DFT results

| crystal | space group | system | method | remark | result | measured |
|---|---|---|---|---|---|---|
| chalcopyrite lithium indium sulfide(110) surface | - | - | DFT (r2SCAN) | on (110), next to In and S | r2SCAN activation energy for dissociation of adsorbed H2 0.92 eV; r2SCAN activation energy for H2 dissociation from the gas phase 0.82 eV; final-state energy for H2 dissociation onto adjacent sites (r2SCAN) -0.32 eV; r2SCAN transition-state energy for H2 dissociation 0.82 eV | - |
| A15 PdTi3(310) surface | - | - | DFT (r2SCAN) | - | γ_surf 2.14 J/m² | - |
| Al2Cu3Ba | Cmcm | - | DFT (r2SCAN) | - | modulus of rigidity 35 GPa; modulus of elasticity 90 GPa | - |
| GaRh2Sr2(110) surface | C2/c | - | r2SCAN+rVV10 | - | γ_surf 1.05 J/m² | - |
| Sc5Ru | C2/m | no spin | r2SCAN+rVV10 | - | heat of formation -0.20 eV per atom | - |
| In3AsS3 | R3m | - | DFT (r2SCAN) | - | volume per atom 26.7 Å3/atom | - |
| Th2N2Te | I4/mmm | - | hybrid DFT (HSE06) | - | theoretical smallest valence-to-conduction band separation at the same k-point 2.34 eV; theoretical SOC-corrected band gap 1.94 eV | - |
| MgCd2ZnSe4 | I-4 | - | r2SCANh | - | theoretical smallest valence-to-conduction band separation at the same k-point 2.29 eV; ρ 4.94 g/cc; decomposition energy ΔEd (compound minus competing phases) 8 meV/atom | - |
| Heusler SnAg2Li | - | - | DFT (r2SCAN) | - | bulk modulus K 69 GPa | - |
| SrK4I6(12-32) surface | R-3c | - | r2SCAN+rVV10 | - | γ_surf 0.21 J/m² | - |
| Bi2TlO6(0001) surface | P-31m | - | DFT (r2SCAN) | - | work function φ 5.84 eV | - |
| CoNbAs | Pnma | H_i | DFT (r2SCAN) | - | binding energy for single-H insertion -0.68 eV; V(host + one H atom) − V(host) 2.6 Å^3; change in total cell magnetisation on addition of one hydrogen atom -0.03 μB | - |
| alpha-Zn2BaAs2(103) surface | - | - | r2SCAN+rVV10 | may be polar | γ_surf 0.91 J/m² | - |
| C11b NbSi2 | I4/mmm | - | DFT (r2SCAN) | - | ρ 5.63 g/cc; decomposition energy ΔEd (compound minus competing phases) 116 meV/atom; E_coh per atom 5.68 eV per atom; total DOS at the Fermi energy 0.28 per eV per atom | NbSi2 (P6222): density 5.62 g/cm³ |
| ordered Cd0.5Zn0.5Te | I-42d | - | DFT (r2SCAN) | - | high-frequency dielectric constant ε∞ (r2SCAN) 7.74 | - |
| Mg2NbN3 | C2/c | - | hybrid DFT (HSE06) | - | theoretical VBM–CBM gap 1.96 eV | - |
| ZrHfSrBaO6 | F-43m | - | hybrid DFT (HSE06) | - | theoretical VBM–CBM gap 5.01 eV | - |
| NiTb2Si | Amm2 | - | DFT (r2SCAN) | - | heat of formation -0.66 eV per atom | - |
| Sc5Ge3 | P63/mcm | - | DFT-PBEsol | - | magnetization M 0.00 μB per atom | - |
| Cu3Pd3Li2 | Pmmm | - | DFT (r2SCAN) | - | modulus of rigidity 41 GPa; modulus of elasticity 110 GPa | - |
| Sc3Se | Cmcm | (010) surface | DFT (r2SCAN) | - | work function φ 3.49 eV | - |
| ZnMnO3 | R-3 | - | hybrid DFT (HSE06) | - | magnetization M 0.60 μB per atom | - |
| La2Ba2Se5 | Cmce | - | r2SCAN+rVV10 | - | magnetization M 0.00 μB per atom | - |
| SnSc5(131) surface | Cmmm | - | DFT (r2SCAN) | - | work function φ 3.68 eV | - |
| HoTeO3Cl | Pnma | - | r2SCAN+rVV10 | - | volume per atom 18.8 Å3/atom | volume 19.18 Å³/atom (diffraction) |
| Ga11CoSe30 | P1 | - | r2SCAN+rVV10 | - | volume per atom 24.9 Å3/atom | - |
| alpha-platinum(IV) oxide | P-3m1 | - | optB86b-vdW | - | heat of formation -0.58 eV per atom | PtO2 (phase not stated): formation enthalpy -134 kJ/mol (298 K) |
| Zr2N | P42/mnm | - | hybrid DFT (HSE06) | - | theoretical VBM–CBM gap 0.00 eV | - |
| Al6Cu4Sr | P-6m2 | - | DFT (r2SCAN) | - | heat of formation -0.29 eV per atom | - |
| In3AlP4 | P-43m | - | DFT (r2SCAN) | - | donor level depth EC − ED (hydrogenic model) 14.4 meV; donor Bohr radius 42.8 Å; static dielectric constant for point-charge screening 11.7 | - |
| hexagonal antiperovskite Ba3SbN | - | temperature: 300, doping: 20 | DFT (r2SCAN) | - | Nv*K* for electrons (n = 10²⁰ cm⁻³, T = 300 K) 2.2; best-to-worst-axis S²σ ratio at 300 K, at the electron concentration that maximises the best-axis S²σ 3.1; p-type Nv*K* at 300 K and a carrier density of 10²⁰ cm⁻³ 1.1; thermoelectric power factor (PF) anisotropy ratio, best/worst axis, with hole doping optimised for the best axis (T = 300 K) 1.5 | - |
| HgMgNd(21-30) surface | P-62m | - | DFT (r2SCAN) | - | γ_surf 1.08 J/m² | - |